{"formula": "SbNiF6", "sg": "R-3", "case": "at 3 GPa", "xc": "r²SCAN", "density of states within about 0.2 eV of the Fermi level [states/eV per atom]": 0.245, "spin polarisation near the Fermi level [%]": -80.08, "largest spin moment on one atom [μB]": 1.660}
{"formula": "AlB2-type BaGa2", "xc": "r²SCAN", "density of states within about 0.2 eV of the Fermi level [states/eV per atom]": 0.574, "shear modulus (Hill average) [GPa]": 29.48, "Young's modulus (Hill average) [GPa]": 71.34, "elastic constant C11 [GPa]": 88.93, "elastic constant C12 [GPa]": 26.99, "elastic constant C13 [GPa]": 16.14}
{"formula": "hexagonal FeTe", "sg": "P6_3/mmc", "lab value": "volume 17.67 Å³/atom (diffraction)", "xc": "r²SCAN", "volume [Å³/atom]": 20.0}
{"formula": "monoclinic C2H3N", "sg": "P2_1/c", "case": "at 3 GPa", "xc": "DD-r2SCANH", "calculated smallest direct gap [eV]": 10.06}
{"formula": "cubic SrVO3", "sg": "Pm-3m", "case": "+2.25% shear strain between [110] and [001]", "xc": "DFT-LDA", "density of states within about 0.2 eV of the Fermi level [states/eV per atom]": 0.304}
{"formula": "fcc Ar", "sg": "Fm-3m", "xc": "HSE06+D3", "volume [Å³/atom]": 42.5}
{"formula": "AuGaSe2", "sg": "P-4m2", "xc": "SevenNet-0 (machine-learned potential)", "volume [Å³/atom]": 25.7}
{"formula": "tetragonal CsKOsO4", "sg": "I-4", "xc": "BLYP", "formation energy [eV/atom]": -1.67}
{"formula": "Ga5Al2P3Sb4", "sg": "R3m", "xc": "MACE-MPA-0 (machine-learned potential)", "remark": "without LO-TO splitting", "highest zone-center phonon [cm-1]": 407}
{"formula": "triclinic MgGe2O5", "sg": "P-1", "xc": "evGW0@r2SCAN", "calculated smallest direct gap [eV]": 5.611}
{"formula": "monoclinic VCrP8", "sg": "C2", "xc": "MS-PBEl", "remark": "doubtful: it includes the strain energy of another functional's geometry", "formation energy [eV/atom]": -0.29}
{"formula": "tetragonal SnGeP2", "sg": "I-42d", "xc": "GGA-PBEsol", "formation energy [eV/atom]": 0.13}
{"formula": "monoclinic ScIn2SiS2", "sg": "C2/c", "case": "at 1 GPa", "xc": "r²SCAN", "volume [Å³/atom]": 21.7}
{"formula": "AsCl3", "sg": "R-3", "case": "at 3 GPa", "xc": "HSE06+D3", "calculated smallest direct gap [eV]": 4.648}
{"formula": "layered perovskite Sr2Nb2O7", "sg": "Cmc2_1", "case": "-1% uniaxial strain along [100]", "lab value": "unstrained Sr2Nb2O7 (layered perovskite, Cmc21): band gap 3.9 eV", "xc": "TM", "calculated smallest direct gap [eV]": 3.102}
{"formula": "WAs2", "sg": "I4/mcm", "xc": "SevenNet-l3i5 (machine-learned potential)", "lowest optical phonon at the zone centre (negative if imaginary) [cm⁻¹]": 61.31}